Relaxed structures from a DFT study of Fe on Al's site in AlN (P63mc)

They can include metastable forms and reference structures, such as a clean host or a free molecule. Learned potentials proposed many of the starting structures, and made any amorphous part.

A periodic cell (Al31FeN32, charge -3, net moment 2 μB), relaxed in DD-RSH-CAM:
64
Lattice="7.7677 2.6908 -4.9791 -1.5535 8.0724 -4.9791 7.7677 2.6908 4.9791" pbc="T T T"
N 7.803 9.813 -7.977
N 4.636 9.86 -8.011
Al 6.208 8.976 -7.452
Al 3.076 8.984 -7.432
N 4.623 6.3 -5.557
N 7.721 6.403 -5.636
N 6.182 8.985 -5.565
N 9.364 8.93 -5.536
N 3.091 8.991 -5.533
N 10.929 11.641 -5.536
Al 3.06 7.202 -4.963
Al 6.212 7.174 -4.994
Al 7.784 9.832 -5.03
Al 4.635 9.867 -4.964
Al 10.882 9.861 -4.957
Al 9.29 7.053 -4.947
Al -0.095 7.267 -4.935
Al 12.519 12.645 -4.947
Fe 8.045 4.322 -4.802
N 7.761 9.832 -3.153
N 1.559 4.468 -3.08
N 4.647 4.492 -3.087
N 3.112 7.172 -3.057
N 6.2 7.183 -3.087
N 12.403 7.201 -3.086
N 4.677 9.869 -3.081
N 10.854 9.877 -3.052
N 13.946 9.875 -3.086
N 10.938 4.48 -2.998
N 9.314 7.199 -3.032
N 7.686 4.532 -2.764
Al 9.282 3.61 -2.563
Al 3.107 3.579 -2.505
Al 6.184 3.584 -2.451
Al 4.667 6.274 -2.488
Al 7.755 6.306 -2.452
Al 10.865 6.28 -2.473
Al 6.221 8.972 -2.505
Al 9.293 8.988 -2.453
Al 12.408 8.981 -2.471
Al 1.575 6.241 -2.445
Al 3.15 8.969 -2.445
N 1.785 0.762 -0.846
N 13.85 6.256 -0.657
N 3.142 3.607 -0.626
N 9.354 3.568 -0.59
N 4.669 6.273 -0.585
N 10.844 6.298 -0.586
N 6.214 8.928 -0.626
N 9.293 8.971 -0.555
N 6.175 3.576 -0.547
N 7.758 6.317 -0.548
Al 7.769 4.483 -0.085
Al 10.912 4.487 -0.051
Al 2.979 1.828 0.044
Al 4.645 4.486 0.007
Al 6.204 7.187 0.007
Al 9.307 7.197 0.016
Al 12.428 7.177 -0.015
N 7.759 4.489 1.834
N 10.901 4.507 1.827
Al 9.339 3.577 2.363
Al 6.213 3.605 2.498
Al 7.751 6.27 2.498

A periodic cell (Al31FeN32, charge +2, net moment 1 μB), relaxed in DD-RSH-CAM:
64
Lattice="7.7677 2.6908 -4.9791 -1.5535 8.0724 -4.9791 7.7677 2.6908 4.9791" pbc="T T T"
N 4.657 9.857 -8.037
N 7.766 9.862 -8.041
Al 3.098 8.957 -7.456
Al 6.215 8.962 -7.447
N 4.656 6.28 -5.552
N 7.778 6.35 -5.589
N 3.103 8.972 -5.559
N 6.216 8.964 -5.555
N 9.314 8.967 -5.56
N 10.874 11.664 -5.56
Fe 7.76 4.483 -5.011
Al 3.099 7.185 -4.962
Al 4.663 9.861 -4.972
Al 7.765 9.859 -4.969
Al 10.872 9.865 -4.966
Al 4.6 4.521 -4.934
Al 6.158 7.202 -4.939
Al 9.382 7.207 -4.936
Al 12.43 12.487 -4.933
N 1.55 4.486 -3.08
N 4.647 4.486 -3.057
N 10.873 4.487 -3.061
N 3.103 7.178 -3.068
N 6.205 7.177 -3.062
N 9.322 7.181 -3.062
N 12.42 7.18 -3.064
N 4.659 9.867 -3.07
N 7.762 9.865 -3.068
N 10.869 9.866 -3.072
N 13.977 9.867 -3.071
N 7.755 4.481 -3.042
Al 3.092 3.584 -2.477
Al 6.157 3.555 -2.465
Al 9.365 3.559 -2.463
Al 1.561 6.273 -2.479
Al 4.648 6.283 -2.465
Al 7.764 6.332 -2.469
Al 10.874 6.279 -2.468
Al 3.112 8.965 -2.479
Al 6.209 8.975 -2.477
Al 9.323 8.98 -2.476
Al 12.421 8.975 -2.48
N 1.619 0.871 -0.61
N 3.116 3.595 -0.575
N 6.214 3.584 -0.582
N 9.319 3.588 -0.577
N 13.917 6.239 -0.589
N 4.655 6.28 -0.574
N 7.765 6.273 -0.584
N 10.872 6.281 -0.576
N 6.214 8.964 -0.575
N 9.319 8.979 -0.578
Al 3.167 1.836 0.044
Al 4.666 4.499 0.011
Al 7.763 4.482 -0.003
Al 10.88 4.49 0.006
Al 6.203 7.167 0.006
Al 9.318 7.179 -0.001
Al 7.763 9.804 0.04
N 7.76 4.483 1.915
N 10.873 4.485 1.908
Al 6.199 3.585 2.427
Al 9.323 3.586 2.417
Al 7.765 6.286 2.417

A periodic cell (Al31FeN32, charge +2, net moment 3 μB), relaxed in DD-RSH-CAM with forces of up to 0.13 eV/Å left:
64
Lattice="7.7677 2.6908 -4.9791 -1.5535 8.0724 -4.9791 7.7677 2.6908 4.9791" pbc="T T T"
N 4.663 9.866 -8.043
N 7.769 9.858 -8.049
Al 3.107 8.959 -7.457
Al 6.217 8.968 -7.451
N 4.653 6.279 -5.559
N 7.741 6.32 -5.564
N 3.118 8.966 -5.56
N 6.212 8.971 -5.556
N 9.307 8.962 -5.561
N 10.871 11.671 -5.561
Fe 7.81 4.454 -5.03
Al 3.099 7.179 -4.966
Al 4.659 9.867 -4.975
Al 7.759 9.862 -4.964
Al 10.872 9.867 -4.962
Al 4.598 4.52 -4.942
Al 6.144 7.211 -4.941
Al 9.379 7.194 -4.935
Al 12.435 12.502 -4.937
N 1.541 4.478 -3.067
N 4.641 4.491 -3.061
N 7.751 4.492 -3.055
N 10.882 4.484 -3.07
N 3.098 7.178 -3.068
N 6.197 7.186 -3.063
N 9.323 7.171 -3.064
N 12.421 7.18 -3.067
N 4.659 9.88 -3.065
N 7.768 9.866 -3.063
N 10.87 9.867 -3.071
N 13.973 9.869 -3.07
Al 9.385 3.549 -2.479
Al 3.091 3.582 -2.476
Al 6.143 3.56 -2.467
Al 1.557 6.271 -2.483
Al 4.642 6.287 -2.467
Al 10.878 6.273 -2.47
Al 7.756 6.354 -2.467
Al 3.114 8.967 -2.482
Al 6.21 8.983 -2.476
Al 9.328 8.972 -2.477
Al 12.418 8.975 -2.481
N 1.604 0.869 -0.574
N 3.11 3.582 -0.577
N 6.216 3.594 -0.584
N 9.314 3.589 -0.591
N 4.651 6.281 -0.575
N 7.762 6.271 -0.584
N 10.871 6.276 -0.575
N 13.939 6.285 -0.576
N 6.217 8.969 -0.577
N 9.328 8.96 -0.58
Al 3.153 1.801 0.021
Al 4.657 4.496 0.008
Al 7.768 4.482 0.004
Al 10.873 4.491 0.015
Al 6.199 7.171 0.005
Al 9.319 7.173 0.002
Al 7.782 9.821 0.021
N 7.772 4.48 1.92
N 10.876 4.484 1.915
Al 6.204 3.599 2.428
Al 7.753 6.28 2.419
Al 9.339 3.578 2.473

A periodic cell (Al31FeN32, charge +3, atomic moments summing to 1.8 μB), relaxed in r2SCAN with forces of up to 0.16 eV/Å left:
64
Lattice="7.7677 2.6908 -4.9791 -1.5535 8.0724 -4.9791 7.7677 2.6908 4.9791" pbc="T T T"
N 7.762 9.862 -8.052
N 4.659 9.856 -8.045
Al 6.216 8.96 -7.449
N 4.65 6.285 -5.567
N 3.089 8.97 -5.558
N 6.219 8.952 -5.553
N 9.305 8.96 -5.561
N 10.874 11.678 -5.559
N 7.774 6.182 -5.529
Fe 7.764 4.485 -4.978
Al 3.092 7.182 -4.958
Al 4.659 9.862 -4.977
Al 7.761 9.862 -4.969
Al 10.874 9.866 -4.965
Al 4.609 4.539 -4.94
Al 6.143 7.192 -4.94
Al 9.393 7.202 -4.937
Al 12.441 12.481 -4.937
N 7.765 4.485 -3.194
N 1.544 4.48 -3.065
N 4.657 4.489 -3.071
N 10.875 4.491 -3.073
N 3.105 7.177 -3.062
N 6.207 7.176 -3.071
N 9.329 7.18 -3.065
N 12.436 7.172 -3.06
N 4.659 9.875 -3.065
N 7.763 9.878 -3.058
N 10.873 9.868 -3.074
N 13.988 9.861 -3.059
Al 6.145 3.546 -2.478
Al 9.39 3.547 -2.477
Al 3.1 3.587 -2.484
Al 1.56 6.275 -2.482
Al 4.651 6.283 -2.464
Al 10.884 6.281 -2.47
Al 7.768 6.358 -2.479
Al 3.112 8.966 -2.48
Al 6.211 8.975 -2.484
Al 9.326 8.987 -2.48
Al 12.42 8.973 -2.488
Al 10.861 11.647 -2.478
N 1.463 0.949 -0.551
N 3.115 3.595 -0.588
N 6.227 3.589 -0.604
N 9.319 3.587 -0.603
N 4.658 6.279 -0.572
N 7.773 6.268 -0.605
N 10.891 6.281 -0.574
N 6.211 8.957 -0.587
N 9.309 8.983 -0.581
N 14.066 6.321 -0.55
Al 3.16 1.847 0.037
Al 4.671 4.495 0.006
Al 7.773 4.482 -0.018
Al 10.873 4.491 0.01
Al 6.21 7.159 0.006
Al 9.324 7.178 0.003
Al 7.747 9.793 0.038
N 7.763 4.486 1.877
N 10.862 4.482 1.921
Al 6.225 3.594 2.412
Al 9.303 3.597 2.411
Al 7.767 6.264 2.412
